[WC] TiTaWMo (space group Cmm2): electronic DOS in a window of about ±0.2 eV centered on the Fermi energy = 1.075 states/eV per atom
[revTPSS] SrCaHfTiO6 (space group F-43m), constrained to the SrCaHfZrO6 lattice (remark: doubtful): reciprocal of the direction-averaged inverse hole effective mass = 1.254 m_0
[HSE] antimony telluride, two-dimensional (2D) nanosheet: electron affinity (EA) = 4.12 eV
[PW91] LaH2F (space group P6/mmm), [11-20] axis strained uniaxially by -2%: strain-induced change in total energy = 2.399 meV atom⁻¹, uniaxial stress (tension positive) = -1.981 GPa
[rVV10] WZrS2Te2 (space group P-6m2), on the lattice of WMoS2Te2: electronic DOS in a window of about ±0.2 eV centered on the Fermi energy = 0.621 states/eV per atom, elastic modulus C11 = 83.05 GPa, elastic modulus C12 = 83.59 GPa, elastic modulus C13 = 37.57 GPa, elastic modulus C33 = 112.8 GPa, elastic modulus C44 = 26.34 GPa
[PBE+D3(BJ)] WReS3Se (space group Cm): ρ = 8.520 g/cm^3, mean nearest-neighbour distance = 2.412 angstrom, unit-cell edge length a = 24.53 angstrom, lattice constant b = 3.157 angstrom, unit-cell edge length c = 5.504 angstrom, ∠(a, c) of the conventional cell = 94.27 degrees
[WC] LiRuIn2 (space group Fm-3m), +4.5% equibiaxial strain in (110): electronic DOS in a window of about ±0.2 eV centered on the Fermi energy = 0.523 states/eV per atom, avg. Fermi velocity v_F = 6.084 10⁵ m/s
[PET-MAD-S 1.6 (machine-learned potential)] Zn3SiTe (space group Pmmm) (remark: doubtful: it relaxed to a cell whose proportions differ from the given one's by over 8%; without LO-TO splitting): top zone-centre optical mode = 440 cm⁻¹
[LDA (VWN)] HgZnS2 (space group P3m1), +3% uniaxial strain along [11-20]: computed band gap = 0.22 eV
[MACE-MPA-0 (machine-learned potential)] Zn2SnSiO6 (space group R3): elastic modulus C11 = 288.0 GPa, elastic modulus C12 = 123.9 GPa, elastic modulus C13 = 51.82 GPa, elastic modulus C33 = 187.1 GPa, elastic modulus C44 = 4.74 GPa
[GGA-PBE] HfTiN (space group Pmn21): unit-cell edge length a = 3.149 angstrom, lattice constant b = 5.206 angstrom, unit-cell edge length c = 5.115 angstrom, ρ = 9.517 g/cm^3, mean nearest-neighbour distance = 2.145 angstrom
[GGA-PBEsol] spinel Sc2MnSe4: highest spin magnetic moment among all atomic sites = 4.223 μB [experimental value: ordered moment = 3.57 μB (for Mn, 1.25 K, neutron powder diffraction)]